{"compound": "Ga2AlSe3", "space_group": "P-1, #2", "method": "PET-OMat-S+D3(BJ) (machine-learned potential)", "shear modulus (Hill average) [GPa]": 17.12, "Young's modulus (Hill average) [GPa]": 42.40, "highest zone-centre vibration of the computed cell [cm⁻¹]": 377.4, "energy of mixing from GaSe and AlSe in the R-3m structure [meV/atom]": -12.43, "Poisson's ratio (Hill average)": 0.238}
{"compound": "KC2N5H4O6", "space_group": "P1, #1", "method": "rVV10", "shear modulus (Hill average) [GPa]": 5.94, "Young's modulus (Hill average) [GPa]": 16.23, "Poisson's ratio (Hill average)": 0.366}
{"compound": "SnNa2Cl4", "space_group": "Cmmm, #65", "method": "PBEsol", "shear modulus (Hill average) [GPa]": 8.63, "Young's modulus (Hill average) [GPa]": 21.75, "Poisson's ratio (Hill average)": 0.260, "longitudinal speed of sound in a polycrystal [km/s]": 3.114, "transverse speed of sound in a polycrystal [km/s]": 1.774, "elastic Debye temperature [K]": 196.9}
{"compound": "YScC3N6", "space_group": "Cm", "method": "PBEsol", "shear modulus (Hill average) [GPa]": 49.44, "Young's modulus (Hill average) [GPa]": 129.8, "highest zone-centre vibration of the computed cell [cm⁻¹]": 2124, "energy of mixing from Y2C3N6 and Sc2C3N6 in the C2/m structure [meV/atom]": 10.48, "Poisson's ratio (Hill average)": 0.312, "longitudinal speed of sound in a polycrystal [km/s]": 7.406}
{"compound": "rhombohedral NbKO3", "method": "r2SCAN", "shear modulus (Hill average) [GPa]": 45.70, "Young's modulus (Hill average) [GPa]": 122.2, "Poisson's ratio (Hill average)": 0.338, "longitudinal speed of sound in a polycrystal [km/s]": 6.369, "transverse speed of sound in a polycrystal [km/s]": 3.154, "elastic Debye temperature [K]": 448.1}
{"compound": "Zn3CdS3Te", "space_group": "Cm, #8", "method": "PET-MAD-S 1.6+D3(BJ) (machine-learned potential)", "shear modulus (Hill average) [GPa]": 23.19, "Young's modulus (Hill average) [GPa]": 61.79, "Poisson's ratio (Hill average)": 0.332, "longitudinal speed of sound in a polycrystal [km/s]": 4.354, "transverse speed of sound in a polycrystal [km/s]": 2.182, "elastic Debye temperature [K]": 257.4}
{"compound": "ZrTi7Au2Ag2", "space_group": "I4mm", "method": "EAM (force field)", "remark": "doubtful: it relaxed to a cell whose proportions differ from the given one's by over 8%", "shear modulus (Hill average) [GPa]": 27.00, "Young's modulus (Hill average) [GPa]": 74.59, "highest zone-centre vibration of the computed cell [cm⁻¹]": 253.7, "energy of mixing from Zr4AuAg and Ti4AuAg in the P4/mmm structure [meV/atom]": -11.9, "Poisson's ratio (Hill average)": 0.381, "longitudinal speed of sound in a polycrystal [km/s]": 4.254}
{"compound": "Zn2ZrY", "space_group": "P4/mmm, #123", "method": "MACE-MPA-0 (machine-learned potential)", "shear modulus (Hill average) [GPa]": 31.33, "Young's modulus (Hill average) [GPa]": 81.85, "elastic constant C11 [GPa]": 92.70, "elastic constant C12 [GPa]": 59.94, "elastic constant C13 [GPa]": 60.95, "elastic constant C33 [GPa]": 85.24}
{"compound": "NiCu3Ir4", "space_group": "Fmm2, #42", "method": "PET-OMat-S (machine-learned potential)", "shear modulus (Hill average) [GPa]": 85.28, "Young's modulus (Hill average) [GPa]": 227.5, "highest zone-centre vibration of the computed cell [cm⁻¹]": 232.9, "energy of mixing from IrNi and IrCu in the Pmmn structure [meV/atom]": 11.07, "Poisson's ratio (Hill average)": 0.334, "longitudinal speed of sound in a polycrystal [km/s]": 4.639}
{"compound": "Ce2CoIr3B4C2", "space_group": "C222", "method": "MACE-MPA-0 (machine-learned potential)", "shear modulus (Hill average) [GPa]": 71.58, "Young's modulus (Hill average) [GPa]": 191.7, "highest zone-centre vibration of the computed cell [cm⁻¹]": 1102, "energy of mixing from CeIr2B2C and CeCo2B2C in the I4/mmm structure [meV/atom]": -4.555, "Poisson's ratio (Hill average)": 0.339, "longitudinal speed of sound in a polycrystal [km/s]": 5.157}
{"compound": "galena (PbS)", "space_group": "Fm-3m, #225", "method": "r2SCAN", "shear modulus (Hill average) [GPa]": 32.24, "Young's modulus (Hill average) [GPa]": 81.57, "elastic constant C11 [GPa]": 138.4, "elastic constant C12 [GPa]": 17.64, "elastic constant C44 [GPa]": 20.60, "Poisson's ratio (Hill average)": 0.265, "experiment": "shear modulus 32.6 GPa (galena), Young's modulus 70.2 GPa (300 K, from measured sound speeds, ultrasonic pulse-echo), C11 127 GPa (galena, single crystal, 298 K), C12 29.8 GPa (300 K), C44 23 GPa (300 K), Poisson's ratio 0.28 (300 K, ultrasonic pulse-echo)"}
{"compound": "BaTiP2O8", "space_group": "P-3", "method": "SevenNet-l3i5 (machine-learned potential)", "shear modulus (Hill average) [GPa]": 30.81, "Young's modulus (Hill average) [GPa]": 73.87, "elastic constant C11 [GPa]": 89.92, "elastic constant C12 [GPa]": -1.40, "elastic constant C13 [GPa]": 29.72, "elastic constant C33 [GPa]": 74.08}
{"compound": "Mg2Cu2HfSiO8", "space_group": "C2/m", "method": "MACE-MPA-0 (machine-learned potential)", "shear modulus (Hill average) [GPa]": 55.19, "Young's modulus (Hill average) [GPa]": 146.2, "highest zone-centre vibration of the computed cell [cm⁻¹]": 670.1, "Poisson's ratio (Hill average)": 0.324, "longitudinal speed of sound in a polycrystal [km/s]": 6.154, "transverse speed of sound in a polycrystal [km/s]": 3.137}
{"compound": "CuAgCo", "space_group": "C2/m, #12", "method": "MACE-MPA-0 (machine-learned potential)", "shear modulus (Hill average) [GPa]": 36.89, "Young's modulus (Hill average) [GPa]": 100.3, "Poisson's ratio (Hill average)": 0.359, "longitudinal speed of sound in a polycrystal [km/s]": 4.262, "transverse speed of sound in a polycrystal [km/s]": 1.998, "elastic Debye temperature [K]": 279.2}
{"compound": "TiTa3W2N6", "space_group": "P3m1", "method": "SevenNet-l3i5 (machine-learned potential)", "shear modulus (Hill average) [GPa]": 127.9, "Young's modulus (Hill average) [GPa]": 328.2, "elastic constant C11 [GPa]": 489.0, "elastic constant C12 [GPa]": 235.4, "elastic constant C13 [GPa]": 82.80, "elastic constant C33 [GPa]": 500.6}
{"compound": "ordered Zr0.8Ti0.2Zn", "space_group": "P4/mmm, #123", "method": "PBEsol", "shear modulus (Hill average) [GPa]": 47.22, "Young's modulus (Hill average) [GPa]": 125.1, "elastic constant C11 [GPa]": 147.6, "elastic constant C12 [GPa]": 101.8, "elastic constant C13 [GPa]": 106.3, "elastic constant C33 [GPa]": 146.8}
{"compound": "ordered GaTe0.5Se0.5", "space_group": "P3m1, #156", "method": "PET-OMat-S+D3(BJ) (machine-learned potential)", "shear modulus (Hill average) [GPa]": 17.36, "Young's modulus (Hill average) [GPa]": 43.34, "elastic constant C11 [GPa]": 77.90, "elastic constant C12 [GPa]": 22.53, "elastic constant C13 [GPa]": 11.55, "elastic constant C33 [GPa]": 34.68}
{"compound": "ZnSc4", "space_group": "I4/mmm, #139", "method": "PET-OMat-S (machine-learned potential)", "shear modulus (Hill average) [GPa]": 28.10, "Young's modulus (Hill average) [GPa]": 72.16, "elastic constant C11 [GPa]": 87.32, "elastic constant C12 [GPa]": 35.43, "elastic constant C13 [GPa]": 46.30, "elastic constant C33 [GPa]": 71.19}
{"compound": "ordered Ba0.5Sr0.25Ca0.25", "space_group": "P4mm, #99", "method": "PET-OMat-S (machine-learned potential)", "shear modulus (Hill average) [GPa]": 4.67, "Young's modulus (Hill average) [GPa]": 12.08, "elastic constant C11 [GPa]": 12.43, "elastic constant C12 [GPa]": 11.20, "elastic constant C13 [GPa]": 7.60, "elastic constant C33 [GPa]": 11.25}
{"compound": "La4H3FCl8", "space_group": "Imm2, #44", "method": "rVV10", "shear modulus (Hill average) [GPa]": 17.39, "Young's modulus (Hill average) [GPa]": 43.82, "highest zone-centre vibration of the computed cell [cm⁻¹]": 1139, "energy of mixing from LaHCl2 and LaFCl2 in the P63/mmc structure [meV/atom]": 2.815, "Poisson's ratio (Hill average)": 0.260}
{"compound": "V4Zr3HfC6N2", "space_group": "Pm, #6", "method": "PET-OMAD-S (machine-learned potential)", "shear modulus (Hill average) [GPa]": 173.2, "Young's modulus (Hill average) [GPa]": 424.4, "highest zone-centre vibration of the computed cell [cm⁻¹]": 677.6, "energy of mixing from Hf2V2C3N and Zr2V2C3N in the R-3m structure [meV/atom]": -0.495, "Poisson's ratio (Hill average)": 0.225, "longitudinal speed of sound in a polycrystal [km/s]": 8.041}
{"compound": "post-perovskite SnCaO3", "method": "PBEsol", "shear modulus (Hill average) [GPa]": 71.58, "Young's modulus (Hill average) [GPa]": 183.6, "Poisson's ratio (Hill average)": 0.283, "longitudinal speed of sound in a polycrystal [km/s]": 6.463, "transverse speed of sound in a polycrystal [km/s]": 3.557, "elastic Debye temperature [K]": 513.6, "experiment": "SnCaO3 (Pnma): shear modulus 89.3 GPa (powder, ultrasonic interferometry); SnCaO3 (orthorhombic, Pnma): longitudinal speed of sound 6.97 km/s (polycrystal); SnCaO3 (perovskite structure, Pnma): transverse speed of sound 3.87 km/s (polycrystal)"}
{"compound": "YSiO", "space_group": "R-3m", "method": "MACE-MPA-0 (machine-learned potential)", "shear modulus (Hill average) [GPa]": 56.20, "Young's modulus (Hill average) [GPa]": 141.9, "elastic constant C11 [GPa]": 181.7, "elastic constant C12 [GPa]": 79.66, "elastic constant C13 [GPa]": 48.78, "elastic constant C33 [GPa]": 181.6}
{"compound": "ZnHg2Cd2Te5", "space_group": "I-4m2, #119", "method": "Stillinger-Weber (force field)", "shear modulus (Hill average) [GPa]": 17.48, "Young's modulus (Hill average) [GPa]": 46.37, "elastic constant C11 [GPa]": 72.18, "elastic constant C12 [GPa]": 27.48, "elastic constant C13 [GPa]": 34.80, "elastic constant C33 [GPa]": 61.86}